Simulation summary

| Compound | Space group | System | experiment | Theory | Remark | Result |
|---|---|---|---|---|---|---|
| HfGeSi$_2$O$_8$ | Immm | neutral vacancy on the O sublattice (VO) (next to 2 Si), 36-atom supercell, elemental reference states | - | AM05 | doubtful: it includes the strain energy of another functional's geometry | energy of formation 6.2 eV |
| α-iron disilicide | - | (110) slab, thickness t = 5.7 Å | FeSi2 (Cmce): work function 4.7 eV (film, ultraviolet photoelectron spectroscopy) | hybrid DFT (HSE06) | - | WF 4.9 eV |
| Pt2AuAg3 | P-3m1 | (0001) surface, 21.2 Å film | - | r2SCAN+D3(BJ) | - | E$_{surf}$ 1.5 J m-2 |
| LaRhAl4Si2 | P4/mmm | neutral C interstitial, 32-atom cell | - | DFT (PBEsol) | - | near-Fermi-level density of states (DOS, window half-width ≈ 0.4 eV) 0.299 states/eV per atom |
| Y5Bi4S | I4/m | - | - | r2SCAN+SOC | - | near-Fermi-level density of states (DOS, window half-width ≈ 0.4 eV) 0.276 states/eV per atom |
| CoPt$_2$Ni | P4/mmm | (110) slab, thickness t = 5.7 Å | - | DFT (r2SCAN) | - | ⟨d$_{NN}$⟩ 2.603 Å; extent of the slab's atomic coordinates along the surface normal 3.786 Å; closest atom–atom distance 2.573 Å |
| La$_2$PdCu$_3$Zn$_4$ | P-4m2 | Au dopant on a Cu site (AuCu) (5-fold site), 1-in-12 replacement | - | DFT (r2SCAN) | - | substitution energy E$_{sub}$ -1.1 eV |
| SrMg4Ge3 | P4/mmm | - | - | MACE-MPA-0 (machine-learned potential) | - | average volume per atom 23 A^3/atom |